r2SCAN predicts that CaLaTeSe (P4/mmm) ((1+1) SL) has a volume of 30.8 Å³/atom.

r2SCAN predicts that GdInAl2 (P4/mmm) has a density of states within about 0.4 eV of the Fermi level of 0.344 states/eV per atom, a spin polarisation near the Fermi level of -15.64 % and a largest spin moment on one atom of 6.840 μB.

r2SCAN gives PdCuTe2Se2 (P2/m) ((3+3) SL) a density of 7.345 g/cm³, a mean distance to the nearest neighbour of 2.555 Å, a lattice constant a of 5.022 Å, a lattice constant b of 11.60 Å, a lattice constant c of 6.801 Å and a β of the conventional cell of 93.18 °.

r2SCAN predicts that Rb2MnCl4 (I4/mmm) (remark: not the ground state) has a volume of 29.5 Å³/atom. Experimentally, it has a volume of 29.40 Å³/atom (diffraction).

MACE-MPA-0 (machine-learned potential) predicts that Zr2Ta2FeCo (P422) ((2+2) SL) has a shear modulus (Hill average) of 43.65 GPa, a Young's modulus (Hill average) of 120.1 GPa, a Poisson's ratio (Hill average) of 0.375, a longitudinal speed of sound in a polycrystal of 4.515 km/s, a transverse speed of sound in a polycrystal of 2.018 km/s and an elastic Debye temperature of 263.5 K.

HSE06 predicts that CdHfPd2 (Fm-3m) has a volume of 17.4 Å³/atom.

PET-OMat-S (machine-learned potential) gives Ba2Ag4Zn2SiGe (Pmn21) (2 + 2 superlattice) (remark: doubtful: it relaxed to a cell whose proportions differ from the given one's by over 8%) a shear modulus (Hill average) of 14.96 GPa, a Young's modulus (Hill average) of 40.86 GPa, a Poisson's ratio (Hill average) of 0.366, a longitudinal speed of sound in a polycrystal of 3.280 km/s, a transverse speed of sound in a polycrystal of 1.509 km/s and an elastic Debye temperature of 176.2 K.

LDA gives 1T-TaSe2 (P-3m1) a theoretical band gap of 0.00 eV. Experimentally, TaSe2 (phase not stated) has a band gap of 0 eV (a metal, no gap).